- CdHg3S4 in P-43m: Stillinger-Weber (force field) volume 25 Å³/atom
- GeS2 in Pnnm: vdW-DF-C09 volume 21 Å³/atom; vs experiment: GeS2 (I-42d): volume 22.88 Å³/atom (diffraction)
- Hf2ZrTa3Fe6 in Cmmm: DFT (PBEsol) volume 14 Å³/atom
- YNiB2 in Amm2: hybrid DFT (HSE06) volume 14 Å³/atom
- LaYO3 in Imma: DFT (r2SCAN) volume 15 Å³/atom
- FeCr2S4 in C2/m, at 3 GPa: DFT (PBEsol) volume 13 Å³/atom; vs experiment: FeCr2S4 (Fd-3m) at ambient pressure: volume 17.85 Å³/atom (diffraction)
- PtCu2 in I4/mmm: r2SCAN+rVV10 volume 13 Å³/atom
- hexagonal InFeO3, at 12 GPa: MACE-MPA-0 (machine-learned potential) (remark: not the ground state) volume 12 Å³/atom; vs experiment: InFeO3 (P63/mmc) at ambient pressure: volume 11.67 Å³/atom (296 K, diffraction)
- Zr4PtCu in I422: DFT (r2SCAN) volume 20 Å³/atom
- Cd2SnSiAs4 in I-42m: BEEF-vdW volume 28 Å³/atom
- 1T-PtTe2: rSCAN volume 26 Å³/atom; vs experiment: volume 24.43 Å³/atom (diffraction)
- Cs3H2F in Immm, +0.75% biaxial strain in the (001) plane: SevenNet-l3i5 (machine-learned potential) volume 34 Å³/atom